Calculated properties

columbite-(Mn) (MnNb$_{2}$O$_{6}$) by DFT-HSE06 -> calculated band gap 3.84 eV
cubic LaIn$_{3}$ (Pm$\bar{3}$m, no. 221) by optB86b-vdW -> longitudinal speed of sound 3.54 km/s, transverse speed of sound 1.97 km/s, Debye temperature 219 K; vs expt.: Debye temperature = 170 K (AuCu3 type, calorimetric, fit to heat capacity over 7-300 K)
α-BiB$_{3}$O$_{6}$ by revPBE (remark: it relaxed far from the starting structure) -> calculated least direct gap 4.21 eV
orthorhombic OsB2 (Pmmn) by vdW-DF2 -> formation energy -0.09 eV/atom
monoclinic WO3 (P21/c), on the r2SCAN structure by mTASK -> calculated least direct gap 2.54 eV; vs expt.: smallest direct gap = 3.5 eV (direct optical gap, photoelectrochemical)
B-type Sm$_{2}$O$_{3}$ by optB88-vdW -> formation energy -3.69 eV/atom; vs expt.: formation enthalpy = -1815 kJ/mol (B-type (monoclinic), 298.15 K, combustion calorimetry)
hcp Lu by vdW-DF-cx -> spin moment of Lu 0.00 μB
orthorhombic Mn$_{2}$O$_{3}$ (Pbca, no. 61) by HSEsol -> calculated least direct gap 2.23 eV; vs expt.: Mn2O3 (ζ, perovskite, P-1): band gap = 0.45 eV (direct)
cubic ZnCr$_{2}$O$_{4}$ (Fd$\bar{3}$m, no. 227), structure from r2SCAN with a Hubbard U correction by GLLB-SC -> calculated least direct gap 3.22 eV
tetragonal KAg$_{2}$SbS$_{4}$ (I$\bar{4}$2m, no. 121) by r²SCAN+D3 -> formation energy -0.49 eV/atom
Cr5Ge3 (I4/mcm) by revTPSS -> volume 12.7 Å³/atom
orthorhombic BaMnF$_{4}$ (Cmc2$_{1}$, no. 36) by DFT-HSE06 -> volume 16.2 Å³/atom; vs expt.: volume = 15.93 Å³/atom (255 K, diffraction)
L21 Ru$_{2}$TiSi by DFT-r2SCAN -> lattice constant a 5.960 Å; vs expt.: a = 5.96 Å (L2_1, powder, XRD Rietveld refinement)
EuGa2Se4 (Fddd) by DFT-PBE -> volume 27.0 Å³/atom; vs expt.: volume = 26.18 Å³/atom (diffraction)
YbAgGe (P-62m) by r²SCAN+D3 -> net magnetic moment 0.14 μB/atom
chiolite Na$_{5}$Al$_{3}$F$_{14}$ by PET-MAD (a learned potential that was trained on r²SCAN), at its own relaxed structure and not DFT's -> volume 11.4 Å³/atom; vs expt.: volume = 11.63 Å³/atom (diffraction)